r2SCAN predicts that the (10-13) surface of dhcp La (space group P63/mmc) (remark: perhaps lowered by a distortion) has a surface energy of 0.79 J/m^2. r2SCAN+rVV10 gives the (0001) trigonal Bi4GeS7 surface (space group No. 164) (alternate slab termination) a surface energy of 0.30 J/m^2. r2SCAN gives the (001) orthorhombic DyIn3O6 surface (space group No. 24) a surface energy of 2.08 J/m^2. In the lab, MoO3 (orthorhombic, Pnma) shows a density of 4.71 g/cm³ and a cohesive energy of 2136 kJ/mol (atomization energy at 0 K). r2SCAN predicts that orthorhombic MoO3 (space group No. 19) has a ρ of 4.22 g/cc, a ΔE vs. competing phases of 13 meV/atom and a cohesive energy of 5.59 eV per atom. r2SCAN predicts that trigonal HfWC (space group No. 156) has a bulk modulus of 248 GPa. HSE06 predicts that cubic Ba4Zr3TeO12 (space group No. 229) has a computed electronic band gap E_g with SOC included of 2.73 eV. r2SCAN gives trigonal Zr16Al4C13S7 (space group No. 156) a ρ of 5.49 g/cc, a ΔE vs. competing phases of 38 meV/atom, a cohesive energy of 6.82 eV per atom and a N(E_F) of 0.23 per eV per atom. In the lab, Na2Ti3O7 (P21/m) shows an optical gap of 3.7 eV (pristine, undoped, UV-vis diffuse reflectance) and a density of 3.507 g/cm³. HSE06 predicts that monoclinic Na2Ti3O7 (space group No. 11) has a computed direct band gap of 4.90 eV, a ρ of 3.46 g/cc and a ΔE vs. competing phases of -1 meV/atom. r2SCAN+rVV10 predicts that H at an interstitial site in monoclinic Pt2Sb3Te (space group No. 7) has an E_b of one added H atom of -0.91 eV, a ΔV on adding one H atom of 1.6 Å³ and a ΔM_tot of the cell on adding one H atom of 0.00 μB. r2SCAN predicts that cubic Au3Cd3In4 (space group No. 229) (spin-paired calculation) has a ρ of 10.18 g/cc, a cohesive energy of 2.52 eV per atom and a N(E_F) of 0.237 per eV per atom. r2SCAN gives the (100) orthorhombic ZnTiO3 surface (space group No. 74) an adsorption energy of the undissociated H2O molecule with the r²SCAN meta-GGA of -1.05 eV. HSE06 predicts that cubic K4YSb3Te8 (space group No. 212) has a computed energy band gap of 1.77 eV. HSE06 predicts that monoclinic Cs5LaBi4Te10 (space group No. 12) has a computed electronic band gap E_g with SOC included of 0.93 eV. r2SCAN gives Hf4SiN2 (space group Cmcm) a magnetic moment per atom of 0.00 μB/atom. r2SCAN gives orthorhombic KCuZrS3 (space group No. 63) a modulus of rigidity (G) of 28 GPa and a Young's modulus of 68 GPa. r2SCAN+rVV10 gives the (100) orthorhombic Ca4(CN2)N2 surface (space group No. 62) a valence band maximum below the vacuum level of 3.54 eV. r2SCAN gives the (110) surface of Mg2NiIr5B2 (space group P4/mbm) a work function φ of 4.51 eV. r2SCAN, against HSE06's band edges gives Be substituting for Al in orthorhombic ZnAlON (space group No. 26) a trap depth of the deepest defect level, relative to the nearest band edge of 0.85 eV and an acceptor charge transition level referenced to the VBM of 0.85 eV. RPBE against the same mixture relaxed again gives rhombohedral CsBe2ScAl6V2O18 (space group No. 166) (compare: mixture) a RPBE reaction energy for formation from the competing phases of 34 meV/atom. HSE06+D3 predicts that W3Mo6Se4S38 (space group C2) has an atomic volume of 22.7 Å³/atom. r2SCAN gives Sc2ReSi2 (space group C2/m) an atomic volume of 17.6 Å³/atom. r2SCAN predicts that Ni16Pt15AuGe7Si24B (space group P1) has a bulk modulus of 175 GPa. DD-RSH-CAM with spin-orbit coupling gives trigonal KNiIO6 (space group No. 149) a computed DD-RSH-CAM direct–fundamental gap difference E_g,dir − E_g of 0.05 eV. Measurements on Ca3SiO5 (Cm) find a volume of 13.36 Å³/atom (diffraction). r2SCAN gives tetragonal Ca3SiO5 (space group No. 129) an atomic volume of 13.7 Å³/atom. r2SCAN+rVV10 predicts that triclinic Ba7SrBi4Rh3IrO20 (space group No. 1) has a modulus of rigidity (G) of 42 GPa and a Young's modulus of 110 GPa. band alignment in G0W0 (on r2SCAN's bands) predicts that the (10-11) surface of InGa3(BO3)4 (space group R32) has a G₀W₀ ionisation potential (IP) of 9.81 eV and an EA (G0W0, most stable surface) of 4.44 eV. r2SCAN gives the (110) cubic TiFeRuSi surface (space group No. 216) (spin-paired calculation) a surface energy of 2.78 J/m^2. PBEsol gives orthorhombic TaV3SiTe4 (space group No. 40) an atomic volume of 26.3 Å³/atom. r2SCAN+U predicts that CrMoO4 (space group C2/m) has a bulk modulus of 175 GPa. r2SCAN predicts that cubic Hf3TaOs2N (space group No. 227) has a bulk modulus of 243 GPa. r2SCAN gives rhombohedral Ag24Si7BO32 (space group No. 146) a modulus of rigidity (G) of 24 GPa and a Young's modulus of 68 GPa. r2SCAN+rVV10 gives rhombohedral Ru8Te13S3 (space group No. 146) a ρ of 8.55 g/cc, a ΔE vs. competing phases of 76 meV/atom and a cohesive energy of 4.37 eV per atom.